Calculations on orthorhombic Co-Pt-Pd compound Co2PtPd in Pmmm with MACE-MPA-0 (machine-learned potential) yield a G_Hill of 98.80 GPa, an E_Hill of 254.1 GPa, a Poisson's ratio (Voigt–Reuss–Hill average) of 0.286, a longitudinal acoustic velocity (polycrystalline average) of 5.054 km/s, a transverse elastic wave velocity in the polycrystal of 2.767 km/s and a Debye temperature from elastic constants of 385.8 K.
With PBE, we obtain for orthorhombic V2S5 (vanadium sulfide) in Cmmm (at p = 1.5 GPa) an electronic DOS in a window of about ±0.2 eV centered on the Fermi energy of 0.517 states/eV per atom, a spin polarization near E_F of 16.31 % and a maximum local spin moment of 0.599 μB.
With PBEsol, we obtain for rhombohedral Rb-Pt-Pd compound Rb4PtPd in R-3m (constrained to the K4PtPd lattice) a G_Hill of 6.25 GPa, an E_Hill of 17.03 GPa, an elastic stiffness coefficient c11 of 28.77 GPa, an elastic stiffness coefficient c12 of 16.19 GPa and an elastic stiffness coefficient c13 of 17.48 GPa.
With PBEsol, we obtain for cubic CsLiNiF6 (cesium lithium nickel fluoride) in F-43m a hole effective mass (harmonic mean over directions) of 3.500 m₀.
With PBEsol, we obtain for BAl7N8 in Cm a formation energy from the elements of -1.4 eV per atom.
Calculations on rhombohedral InSc3O6 (indium scandium oxide) in R3 (under biaxial strain of +2% in the (0001) plane, other dimensions fixed) with PBE yield an elastic strain energy of 11.99 meV atom⁻¹ and an avg. in-plane stress (+ = tension) of 7.899 GPa.
With PBEsol, we obtain for an ultrathin sheet of ScFeCl6 (scandium iron chloride) (remark: doubtful) a hole effective mass (harmonic mean over directions) of 4.015 m₀.
With PBE, we obtain for trigonal ordered Ga0.5Al0.5N in P3m1 (uniaxial strain ∥ [0001]: +0.75%) a hole effective mass (harmonic mean over directions) of 0.704 m₀, an elastic strain energy of 0.623 meV atom⁻¹ and a uniaxial stress (tension positive) of 2.495 GPa.
Calculations on cubic Ag-Cu-Co-Sn compound AgCuCoSn in F-43m with MACE-MPA-0 (machine-learned potential) yield an atomic volume of 15 Å^3/atom.
Calculations on tetragonal Al2GaAs3 (aluminum gallium arsenide) in I-4m2 with LDA yield a lowest zone-center optical phonon frequency (negative if imaginary) of 79.06 cm⁻¹.
With HSE06@PBE, we obtain for rhombohedral ordered LiTa0.5Nb0.5O3 in R3 (-2% biaxial strain parallel to (0001)) a calculated direct gap E_g,dir of 5.551 eV.
Calculations on a sheet of SnPtS4 (+2.4% biaxial strain in its plane) with PBEsol yield an average nearest-neighbor distance of 2.427 Å, a vertical height h between the lowest and highest atoms of 2.718 Å, a minimum first-shell coordination distance d_min of Pt of 2.388 Å and a maximum distance from Pt to its first-shell neighbors of 2.403 Å.
Calculations on orthorhombic Cu-Ni-Sn compound Cu2NiSn in Cmcm (-0.5% biaxial strain parallel to (001)) with PBE yield a maximum distance from Ni to its first-shell neighbors of 2.853 Å and a (001) out-of-plane strain of 0.468 %.
With PBE+D3(BJ), we obtain for monoclinic TiSn2PtS8 (titanium tin platinum sulfide) in P2/m an electronic DOS in a window of about ±0.4 eV centered on the Fermi energy of 0.168 states/eV per atom.
Calculations on orthorhombic Ir-Co-Ni compound IrCo2Ni in Pmm2 with r2SCAN+rVV10 yield an electronic DOS in a window of about ±0.2 eV centered on the Fermi energy of 0.819 states/eV per atom, an average band velocity magnitude at E_F of 3.164 10⁵ m/s, a spin polarization near E_F of -36.05 % and a maximum local spin moment of 2.033 μB.
With HSE06, we obtain for trigonal ordered Hg0.5Zn0.5S0.5Se0.5 in P3m1 (-0.8% biaxial strain parallel to (0001)) a calculated band gap of 0.8 eV.
Calculations on Cr3Mn7Al16 in R3m with PBE yield a formation energy from the elements of -0.1 eV per atom.
Calculations on rhombohedral Sc2Se2Te in R3m with rev-vdW-DF2 (remark: doubtful: the gap is so narrow that the bands may be inverted) yield a hole effective mass (harmonic mean over directions) of 0.380 m₀.
With PBE+D3(BJ), we obtain for trigonal ordered InSe0.25S0.75 in P-3m1 (P-3m1 chemical order, 17% hetero-pairs) a formation energy from the elements of -0.6 eV per atom.
Calculations on trigonal Au3IPRb in P3m1 with HSE06 yield a calculated direct gap E_g,dir of 1.075 eV.
With PBE, we obtain for LiAu2P2 in I4/mmm a formation energy from the elements of -0.1 eV per atom.
Calculations on tetragonal BaPbHf2O6 (barium lead hafnium oxide) in P4/mmm with PBE (remark: doubtful) yield a CBM effective mass of 0.82 m₀.
Calculations on WRe2 in Fmmm with PBEsol yield a volumetric mass density of 20.51 g/cm^3, an average nearest-neighbor distance of 2.688 Å, a unit cell dimension a of 3.114 Å, a lattice constant b of 4.395 Å, a lattice constant c of 13.16 Å and an average nearest-neighbor distance at the 8-coordinate Re site of 2.691 Å.
With PBEsol, we obtain for monoclinic ordered RbTa0.5Nb0.5O3 in Pm an average nearest-neighbor distance at the 12-coordinate Rb site of 2.863 Å.
Calculations on rock-salt TiN in Fm-3m (+2% uniaxial strain along [001]) with GFN1-xTB (tight binding) yield an atomic volume of 9 Å^3/atom. In the lab, unstrained TiN (Fm-3m) shows a volume of 9.51 Å³/atom (diffraction).
Calculations on LuInN2 in P4/mmm with PBE (remark: doubtful) yield an electronic DOS in a window of about ±0.2 eV centered on the Fermi energy of 0.014 states/eV per atom.
Calculations on monoclinic O5PbS2 in P21/c with mBJ yield a hole effective mass (harmonic mean over directions) of 1.786 m₀.
Calculations on cubic Fe4N (iron nitride) in P-43m with PBEsol yield a formation energy from the elements of 0.2 eV per atom. In experiments on Fe4N (P-43m), the formation enthalpy is -11.1 kJ/mol (cubic, 298 K).
With PBE, we obtain for cubic Cu2S (copper sulfide) in F-43m (remark: doubtful) an electronic DOS in a window of about ±0.2 eV centered on the Fermi energy of 0.074 states/eV per atom.
With PET-OMat-S (machine-learned potential), we obtain for TiTa4NbC6 in P3m1 (+2.4% uniaxial strain along [0001]) an elastic strain energy of 7.418 meV atom⁻¹ and a uniaxial stress (tension positive) of 9.095 GPa.
Calculations on tetragonal Ge3HSr5 in I4/mcm with PET-OMAD-S (machine-learned potential) yield a B_0 of 32 GPa.
Calculations on Cs4Au6S5 in P31m (at 2 GPa) with r2SCAN yield a hole effective mass (harmonic mean over directions) of 2.145 m₀.